Within r2SCAN meta-GGA, chalcopyrite AIS (space group I-42d, no. 122) is found to have a volume of 24.6 Å³/atom. As measured, AgInS2 (I-42d) has a volume of 24.16 Å³/atom (diffraction). selenium (space group R-3m, no. 166) (at 8 GPa) was studied in rev-vdW-DF2, where its calculated band gap equals 0.00 eV. In experiments on Se (P3121) at ambient pressure, the band gap is 1.79 eV. Within GGA-PBEsol, IrRe₃ (space group Pm-3m, no. 221) (+2% (001) biaxial strain) (remark: doubtful) is found to have an energy relative to the unstrained cell of 19.98 meV/atom. Within GGA-PBEsol, Y2In2Ge2N (space group I4/mmm) is found to have an energy of formation of -0.43 eV/atom. Within MACE-MPA-0 (machine-learned potential), IrAgCo₄Ti₂ (space group P4/mmm, no. 123) is found to have a lowest optical phonon at the zone centre (negative if imaginary) of 115.5 cm⁻¹. Within HSE06 hybrid DFT, Ga₂CuTi₆ (space group P-62m, no. 189) is found to have a density of states within about 0.2 eV of the Fermi level of 0.676 states/eV per atom. NbSnSe₄ (space group C2/m, no. 12) was studied in rev-vdW-DF2, where its energy of formation equals -0.53 eV/atom. Within r2SCAN meta-GGA, Ga₆N₂P₃As (space group P3m1, no. 156) is found to have a calculated band gap of 0.00 eV. Within r2SCAN meta-GGA, Lu2C3N6 (space group C2/m) is found to have a volume of 12.1 Å³/atom. When Lu2C3N6 (R32) is measured, the volume is 15.16 Å³/atom (293 K, diffraction). Within r2SCAN meta-GGA, Ga₄AlPAs₄ (space group R3m, no. 160) is found to have a mean electron mass of 0.09 m_e. Within HSE06+D3, carbon dioxide (space group P4₂/mnm, no. 136) is found to have a lattice constant a of 4.343 Å, a density of 1.613 g/cm³, a mean distance to the nearest neighbour of 1.162 Å, a shortest distance from O to its first shell of neighbours of 1.162 Å and a longest distance from O to its first shell of neighbours of 1.162 Å. In the lab, CO2 (cubic, Pa-3) shows a density of 1.56 g/cm³ (194 K). Within SOGGA11, Cu₆Ni₅Mn (space group Immm, no. 71) is found to have a density of states within about 0.4 eV of the Fermi level of 1.088 states/eV per atom, a spin polarisation near the Fermi level of -12.03 % and a largest spin moment on one atom of 3.326 μB. Ta₂HfSiC₄ (space group R3m, no. 160) was studied in r2SCAN meta-GGA, where its volume equals 10.8 Å³/atom. Pd₅Ti₃ (space group P4/mmm, no. 123) was studied in DFT-LDA (remark: doubtful: it includes the strain energy of another functional's geometry), where its energy of formation equals -0.62 eV/atom. ordered Si₀.₇₅Ge₀.₂₅O₂ (space group Immm, no. 71) was studied in GGA-PBEsol, where its calculated smallest direct gap equals 3.802 eV. Within SevenNet-0 (machine-learned potential), TaNbIr6 (space group P-6m2) (+1.5% biaxial strain in the (0001) plane) is found to have an energy relative to the unstrained cell of 4.982 meV/atom and a mean in-plane stress, positive in tension of 3.304 GPa. CuP₂MoSe₆ (space group C2/c, no. 15) was studied in rev-vdW-DF2, where its energy of formation equals -0.09 eV/atom. Within GGA-PBEsol, CoFeNd₂O₆ (space group P4/mmm, no. 123) (at 10 GPa) (remark: doubtful: the cells may be in different spin or electronic states, so their differences needn't come from the stated change) is found to have a density of states within about 0.2 eV of the Fermi level of 1.084 states/eV per atom and a spin polarisation near the Fermi level of 26.87 %. In3PAsSb (space group Pm) (+2% biaxial strain in the (001) plane) was studied in DFT-LDA, where its volume equals 29.4 Å³/atom. Within BLYP, Al₃Mn (space group P4₂/mnm, no. 136) is found to have a net moment of 0.25 μB/atom. CuCo₃TiTa (space group R3m, no. 160) (ε_[0001] = +2.4%, uniaxial) was studied in optB88-vdW, where its density of states within about 0.2 eV of the Fermi level equals 1.363 states/eV per atom. Co₃FeSi₂ (space group C2/m, no. 12) (at 10 GPa) was studied in HSE06 hybrid DFT, where its net moment equals 1.17 μB/atom. AlWS₄ (space group Cmmm, no. 65) was studied in r2SCAN meta-GGA, where its calculated band gap equals 0.00 eV. Au₂V (space group Cmcm, no. 63) (uniaxial strain ∥ [100]: -4.5%, transverse dimensions constant) was studied in PBEsol+DMFT, where its largest lasting moment of a d shell in the paramagnet equals 1.917 μB and its largest instantaneous moment of a d shell equals 2.578 μB. C4Br2F6Te (space group C2/c) (at 6 GPa) was studied in r2SCAN+D3(BJ), where its volume equals 14.1 Å³/atom. Within N12, rocksalt strontia (space group Fm-3m, no. 225) is found to have a volume of 16.8 Å³/atom. Experimentally, SrO (Fm-3m) has a volume of 17.01 Å³/atom (diffraction). Within r2SCAN meta-GGA, ζ′-SnAu₅ (sheared by +4.5% between the [0001] and [1-100] axes) is found to have a density of states within about 0.2 eV of the Fermi level of 0.273 states/eV per atom and a shear stress of 1.308 GPa. Fe3Pt (space group Immm) was studied in revTPSS, where its energy of formation equals -0.08 eV/atom. AlGa₃N₃P (space group R3m, no. 160) (-1.5% (0001) biaxial strain) was studied in evGW@r2SCAN, where its calculated band gap equals 1.05 eV. Nb₂V₂TaSi₁₀ (space group I4/mmm, no. 139) was studied in OFR2, where its density of states within about 0.4 eV of the Fermi level equals 0.372 states/eV per atom. Within PET-OMat-S+D3(BJ) (machine-learned potential), Ca2AsI (space group P3m1) is found to have a volume of 33.3 Å³/atom. Experiment gives Ca2AsI (R-3m) a volume of 31.10 Å³/atom (diffraction). Within MS0, silicon dioxide (space group P2₁, no. 4) is found to have a calculated smallest direct gap of 6.245 eV. Experimentally, SiO2 (P42/mnm) has an optical gap of 8.75 eV (single crystal, 290 K, optical absorption threshold).